Bi2Se2Te (R3m), +3% biaxial strain in the (0001) plane by evGW0@r2SCAN -> computed band gap E_g 0.52 eV [measured: unstrained Bi2Se2Te (alloy, R-3m): band gap 0.25 eV (ARPES at 10-80 K)]
Sc4P2Se3 (C2/m) by PBE0 -> computed band gap E_g 1.73 eV
SrPbCu2As2 (P-3m1), on the lattice of SrCaCu2As2 by HSE06 hybrid DFT -> computed band gap E_g 0.00 eV
Re3S3SeTe2 (Cm) by sX-LDA (remark: doubtful) -> computed band gap E_g 0.18 eV
InGa3Al2N6 (C222), -3% biaxial strain in the (001) plane by GW (G0W0@PBEsol) -> computed band gap E_g 3.05 eV
Y8Ni (P-62m) by PBEsol+DMFT -> computed band gap E_g 0.00 eV
dry ice (CO2), at 1.5 GPa by HSE06+D3 -> computed band gap E_g 8.73 eV
PbSrInSbO6 (F-43m), on the lattice of PbSrBiSbO6 by DFT (PBEsol) -> computed band gap E_g 0.21 eV
ordered YAs0.5Sb0.5 (P3m1), at 3 GPa by HSE06 hybrid DFT -> computed band gap E_g 0.00 eV
C14H18Au2Cl4N2 (C2/m), +1.5% biaxial strain in the (001) plane, other dimensions held by HSE06+D3 -> computed band gap E_g 2.79 eV
AlMo5W3 (Imm2) by DFT (PBEsol) -> computed band gap E_g 0.00 eV
BaVSe2H (P4/mmm) by DFT (PBEsol) (remark: not the ground state) -> computed band gap E_g 0.00 eV
NiPtBi3 (P2_1/m), +1.5% uniaxial strain along [001] by DFT (PBEsol) -> computed band gap E_g 0.00 eV
CuCoP2O7 (C2) by DFT-LDA -> computed band gap E_g 0.00 eV
ordered In0.75Al0.25Sb (P2/m), +1.2% shear strain between [100] and [010] by HSE06 hybrid DFT -> computed band gap E_g 0.00 eV
ordered Mg0.5Zn0.5O (I-42d) by DD-RSH-CAM -> computed band gap E_g 5.36 eV [measured: Mg0.5Zn0.5O (alloy, P63mc): band gap 4.5 eV (film)]
HfSb (R3m) by DFT (PBEsol) -> computed band gap E_g 0.00 eV
Cu3Au-type Pd3Sn, -2% biaxial strain in the (001) plane by HSE06 hybrid DFT -> computed band gap E_g 0.00 eV
C6H2B2Cl2Se4 (P-1), -3% biaxial strain in the (001) plane, other dimensions held by rVV10 -> computed band gap E_g 2.56 eV
ordered In0.25Al0.75P (Fmmm), on the lattice of InAl3As4 by DFT-LDA -> computed band gap E_g 0.00 eV
K4Li2AlGaP4 (I222), at 2 GPa by MS2 -> computed band gap E_g 2.18 eV
MnB2 (P6/mmm), on the lattice of NbB2 by PBEsol+DMFT -> computed band gap E_g 0.00 eV [measured: unstrained MnB2 (P6/mmm): band gap 0 eV (a metal, no gap)]
Mo2VSnSe8 (P3m1) by rev-vdW-DF2 -> computed band gap E_g 0.00 eV
phenanthrene (C14H10), at 3 GPa by MVS -> computed band gap E_g 2.88 eV
YRuPO (P4/nmm), -0.5% biaxial strain in the (001) plane by HSE06 hybrid DFT -> computed band gap E_g 0.00 eV
SrHfS3 (Cmcm) by r2SCAN meta-GGA -> computed band gap E_g 1.38 eV
CsAsH4 (C2) by DD-r2SCANH -> computed band gap E_g 3.40 eV
Ag2GeS3 (Cc) by MN15 -> computed band gap E_g 3.11 eV [measured: Ag2GeS3 (Cmc21): band gap 2.04 eV (powder, UV-vis diffuse reflectance)]
Mg3Ag2P2S (P4/mmm) by r2SCAN meta-GGA -> computed band gap E_g 0.00 eV
MgZn2HgSe4 (I-4) by HSE06 hybrid DFT -> computed band gap E_g 1.87 eV
Pt3Ni3GeSi2 (I-4m2), at 4 GPa by DFT (PBEsol) -> computed band gap E_g 0.00 eV
Mn2Ga2S5 (P-3m1), spins alternating (11-20) planes by rev-vdW-DF2 -> computed band gap E_g 0.00 eV [measured: Mn2Ga2S5 (P-3m1): band gap 1.58 eV (powder, diffuse reflectance)]